Simulation summary

formula	space group	case	theory	remark	result	experimental value
Pb₂ZrSnO₆	R3m	+1.6% biaxial strain in (0001), no Poisson relaxation	DFT-LDA	-	directionally averaged hole effective mass (harmonic mean) 0.919 m_e; avg. in-plane stress (+ = tension) 5.417 GPa	-
In2Cu	Fm-3m	at 20 GPa, started as Fm-3m	PBE+D3(BJ)	-	N(E) within ~0.2 eV of EF 0.267 states/eV per atom; Fermi velocity averaged over the Fermi surface 13.42 10⁵ m/s	-
Cd₄SSe₂Te	Pmm2	-	DFT (PBE)	doubtful: it includes the strain energy of another functional's geometry	E_form -0.57 eV/atom	-
HfTiGe₂Si₂	C2	-	r2SCAN meta-GGA	-	lattice parameter along the a axis 5.018 Å; cell parameter along the b axis 8.609 Å; cell length c 5.074 Å; mass density 7.451 g cm⁻³; avg. NN distance rNN 2.624 Å; conventional unit-cell parameter β 119.6 deg	-
FeNiB₂	Pmc2₁	-	DFT (PBEsol)	-	lattice parameter along the a axis 3.039 Å; cell parameter along the b axis 3.902 Å; cell length c 5.179 Å; mass density 7.363 g cm⁻³; avg. NN distance rNN 1.950 Å; minimum distance from B to its nearest neighbors 1.835 Å	-
CrOCl	-	two-dimensional (2D) nanosheet	HSE06 hybrid DFT	-	CBM depth below vacuum 3.98 eV	-
ordered Si₁.₅Sn₀.₅C	P321	-	DFT (PBEsol)	-	cell volume per atom 14.5 A^3/atom	-
WC-type MoN	P-6m2	-	PBE+D2	doubtful: it includes the strain energy of another functional's geometry	relative total energy (P63/mmc phase taken as zero) 90.36 meV/atom	-
MoW3	Fm-3m	on the lattice of Nb3Mo	r2SCAN meta-GGA	-	N(E) within ~0.2 eV of EF 0.486 states/eV per atom	-
In4As3Sb	Pc	-	DFT (PBE)	doubtful: it includes the strain energy of another functional's geometry	E_form -0.20 eV/atom	-
wurtzite InSb	-	-	DFT (PBE)	doubtful	Voigt–Reuss–Hill shear modulus 17.90 GPa; E_VRH 46.39 GPa; elastic stiffness c11 62.81 GPa; elastic stiffness c12 30.75 GPa; elastic stiffness c13 18.95 GPa; elastic stiffness c33 77.81 GPa	InSb (F-43m): shear modulus 22.1 GPa (isotropic average of measured elastic constants); InSb (zincblende, F-43m): Young's modulus 61.9 GPa (isotropic polycrystal average)
CrP	P63/mmc	-	DFT-LDA	-	N(E) within ~0.2 eV of EF 0.597 states/eV per atom; Fermi velocity averaged over the Fermi surface 3.656 10⁵ m/s	-
BiGaAl₂Sb₄	P4̄m2	-	PET-OMat-S (machine-learned potential)	doubtful: the cell is unstable against strain in DFT	elastic stiffness c11 63.11 GPa; elastic stiffness c12 20.17 GPa; elastic stiffness c13 33.55 GPa; elastic stiffness c33 66.59 GPa; elastic stiffness c44 -223.6 GPa	-
Pd2GeSi	P21/m	-	MACE-MPA-0 (machine-learned potential)	-	Voigt–Reuss–Hill shear modulus 49.86 GPa; E_VRH 132.1 GPa	-
SrCaHfSnO6	F-43m	-	MACE-MPA-0+D3(BJ) (machine-learned potential)	-	cell volume per atom 13.5 A^3/atom	-
Fe2BiAsO6	R3	+3% biaxial strain in the (0001) plane	DFT (PBEsol)	-	lattice parameter along the a axis 5.568 Å; cell length c 13.60 Å; mass density 6.707 g cm⁻³; avg. NN distance rNN 1.921 Å; minimum distance from Bi to its nearest neighbors 2.272 Å; longest Bi–X distance (X = first-shell neighbor) 2.640 Å	-